First-principles data

ScAlO3 [I4/mcm], at 16 GPa
functional: PBEsol
ΔV/V: -6.474 %

monoclinic TiTaNbN3 [C2]
functional: LDA
DOS within ~0.4 eV of E_F: 0.410 states/eV per atom

cubic calcium fluoride
functional: PET-OMat-S (machine-learned potential)
mean atomic volume: 14.0 Å³ per atom
experiment: volume = 13.59 Å³/atom (diffraction)

rhombohedral CoNi4Si10 [R-3m]
functional: SevenNet-0 (machine-learned potential)
Voigt–Reuss–Hill shear modulus: 20.20 GPa
aggregate Young's modulus Y (VRH): 58.01 GPa
elastic modulus C11: 183.7 GPa
elastic modulus C12: 135.3 GPa
elastic modulus C13: 129.8 GPa
elastic modulus C33: 192.3 GPa

B1 indium antimonide, -0.5% uniaxial deformation along [111]
functional: PET-MAD-S 1.6 (machine-learned potential)
ΔE vs. the undeformed cell: 0.108 meV per atom
uniaxial tensile stress (negative in compression): -0.235 GPa

tetragonal TiMoAl2 [P4/mmm]
functional: PBE
remark: without LO-TO splitting
maximum zone-center phonon frequency (no LO-TO splitting): 311 cm^-1

h-BN-type magnesium oxide, under biaxial strain of -1.6% in the (11-20) plane
functional: PBE
ΔE vs. the undeformed cell: 3.485 meV per atom
average in-plane stress (σ_xx + σ_yy)/2 (tensile > 0): -2.946 GPa

Y2MnTiO6 [P4/mmm]
functional: PBE
mean atomic volume: 11.4 Å³ per atom

C15 LuFe2 [Fd-3m], magnetic ordering: ferromagnetic
functional: SCAN
remark: doubtful: it includes the strain energy of another functional's geometry
formation energy: -0.11 eV per atom

Pb3GeSe4, sheet
functional: MACE-MPA-0 (machine-learned potential)
formation energy: -0.26 eV per atom

delafossite copper aluminum oxide [R-3m]
functional: PBEsol
remark: doubtful
harmonic mean of the directional hole effective masses: 2.265 m0
experiment: hole mass = 0.9 m_e (delafossite 3R, single crystal, in the basal plane, 300 K, ARPES)

monoclinic ordered GeSe0.5Te0.5 [Cm], +0.75% uniaxial deformation along [010]
functional: HSE06@PBE
calculated smallest direct gap: 0.953 eV

K2NaAlF6 [Fm-3m], -2.25% biaxial strain in the (111) plane, other dimensions held
functional: PBEsol
ΔE vs. the undeformed cell: 5.263 meV per atom
average in-plane stress (σ_xx + σ_yy)/2 (tensile > 0): -2.951 GPa

hexagonal NaGaBiI [P63mc]
functional: PET-OMAD-S (machine-learned potential)
remark: without LO-TO splitting
maximum zone-center phonon frequency (no LO-TO splitting): 174 cm^-1

KLaTi2O6 [P4/mmm]
functional: LDA
formation energy: -3.43 eV per atom

hexagonal Co5Cu [P-62m], uniaxial [1-100] strain of +3.6%, laterally clamped
functional: vdW-DF2
net magnetic moment μ: 1.35 μ_B/atom